First-principles data

formula; symmetry; system; theory; result; experiment
Ti₄AuIn₃; P4/mmm; -; DFT (r2SCAN); "phonon contribution to the basal-plane electrical resistivity at 300 K 25.03 uOhm cm; c-axis resistivity due to electron-phonon scattering at 300 K 54.24 uOhm cm; conduction-electron mean free path at 300 K 5.239 nm"; -
WO₂; Fm3̄m; biaxial ε∥ = +0.5%, (001) plane; DFT (r2SCAN); "crystallographic density Dx 12.16 g cm⁻³; mean nearest-neighbour (NN) spacing 2.124 Å; smallest first-neighbour distance of tungsten 2.124 Å; largest W–ligand distance in the first coordination shell 2.124 Å; perpendicular strain ε⊥ along the (001) normal -0.963 %"; unstrained WO2 (MoO2 type, monoclinic, P21/c): density = 10.82 g/cm³ (X-ray)
MgCdZn₄Se₂Te₄; C222; [100], [010] shear strain component = +2.4%; hybrid DFT (HSE06); computed Eg^dir 2.041 eV; -
ordered Al₁.₅In₀.₅S₃; Cm; biaxial ε∥ = +2%, (001) plane; DFT (r2SCAN); "E_strained − E_unstrained 4.851 meV per atom; average in-plane normal stress (+ tensile, − compressive) 1.472 GPa"; -
RbGaGeBr₂Cl₄; C2; -; TPSSh; computed E_gap 3.3 eV; -
MgNbRuNi; F4̄3m; -; WC; "density of electronic states g(E) within roughly 0.2 eV on either side of the Fermi level 0.855 states/eV per atom; mean Fermi velocity ⟨vF⟩ 3.137 10⁵ m/s"; -
ordered Ge₀.₇₅Si₀.₂₅; R3m; (0001) in-plane biaxial strain of +2%, no out-of-plane cell relaxation; Tersoff (force field); "E_strained − E_unstrained 10.81 meV per atom; average in-plane normal stress (+ tensile, − compressive) 3.781 GPa"; -
tetragonal AgInSe₂; -; uniaxial [110] strain of -3%; hybrid DFT (HSE06); volume per atom 28 Å3/atom; unstrained AgInSe2 (I-42d): volume = 27.00 Å³/atom (diffraction)
Ge₄O₂SBr₂; C2/m; -; MACE-MPA-0 (machine-learned potential); lowest zone-center optical phonon frequency (negative if imaginary) -103.3 cm⁻¹; -
BaPbS₂; Pm; -; DFT (PBEsol); ΔEf -1.3 eV atom⁻¹; -
beta-cristobalite SiO₂; I4̄2d; [110], [001] shear strain component = +4.5%; hybrid DFT (HSE06); "computed Eg^dir 7.515 eV; E_strained − E_unstrained 2.619 meV per atom; shear stress component 1.336 GPa"; unstrained SiO2 (P42/mnm): optical gap = 8.75 eV (single crystal, 290 K, optical absorption threshold)
Ir₇Ga; Fm3̄m; -; DFT (PBEsol); "ν_VRH 0.268; speed of sound (longitudinal, polycrystalline) 5.381 km s⁻¹; isotropic aggregate VS 3.031 km s⁻¹; Debye temperature from elastic constants 416.2 K"; -